Simulation summary

[DFT-PBEsol] α-TeO2 (P41212), (001) surface, 7.4 Å film: surface energy = 0.17 J/m²
[DFT-PBE] YSc2AlGa2N6 (Pmm2): density = 5.317 g/cm³, mean distance to the nearest neighbour = 2.143 Å, lattice constant a = 3.141 Å, lattice constant b = 4.539 Å, lattice constant c = 9.405 Å, mean distance from Sc to its 6 nearest neighbours = 2.244 Å
[DFT-PBE] wurtzite GaAs (P63mc), (11-20) surface plane, 8.1 Å slab: ionization potential = 5.20 eV [experiment: GaAs (F-43m): ionisation energy = 5.4 eV]
[DFT-PBE] half-Heusler MnNiAs, (110) surface plane, 6.0 Å slab: theoretical band gap = 0.00 eV
[DFT-PBE] CuBi2 (I4/mcm), (101) surface, 6.6 Å film: work function = 4.19 eV
[DFT-HSE06] rock-salt SnTe (Fm-3m), (001) surface plane, 15.7 Å slab: theoretical smallest direct gap = 0.549 eV [experiment: bulk SnTe (NaCl type, Fm-3m): band gap = 0.18 eV (300 K)]
[DFT-PBEsol] HgZnSnS4 (I-4): lattice constant a = 5.595 Å, lattice constant c = 10.63 Å, density = 5.120 g/cm³, mean distance to the nearest neighbour = 2.372 Å, mean distance from S to its 3 nearest neighbours = 2.431 Å
[DFT-PBEsol] HfZrNbN3 (Imm2), (010) surface plane, 8.9 Å slab (remark: doubtful): density of states within about 0.2 eV of the Fermi level = 0.425 states/eV per atom
[DFT (LDA)] Li2GaAlO4 (C2/m), (010) surface plane, 7.2 Å slab: ionization potential = 6.14 eV
[DFT-PBEsol] CoSn2 (I4/mcm): lattice constant a = 6.273 Å, lattice constant c = 5.409 Å [experiment: a = 6.362 Å (295 K, X-ray diffraction)]
[DFT-PBEsol] Mn2CoNi (P4/mmm), (110) surface, 4.0 Å film: work function = 4.72 eV
[optB88-vdW] As3N5 (Imm2) (remark: doubtful: it includes the strain energy of another functional's geometry): energy of formation = 0.68 eV per atom
[DFT-r2SCAN] 1H-CaAlSi (P-6m2), (11-20) surface, 10.5 Å film (remark: doubtful: it includes the strain energy of another functional's geometry): surface energy = 1.08 J/m²
[DFT-r2SCAN] Pb2HfTiO6 (Amm2), neutral hafnium-on-lead antisite (Hf_Pb), supercell size: 30 atoms (remark: doubtful: the moment doesn't fit the electron count, so bands are partly filled on this k-mesh): theoretical widest gap near the Fermi level = 2.886 eV, theoretical gap between filled and empty levels = 0.000 eV
[DFT-PBEsol] PbCrO4 (Cmmm), (010) surface plane, 10.1 Å slab: work function = 5.76 eV
[PET-OMAD-S (machine-learned potential)] Ta2NbGe6 (C222), (001) surface plane, 20.5 Å slab: surface energy = 1.75 J/m²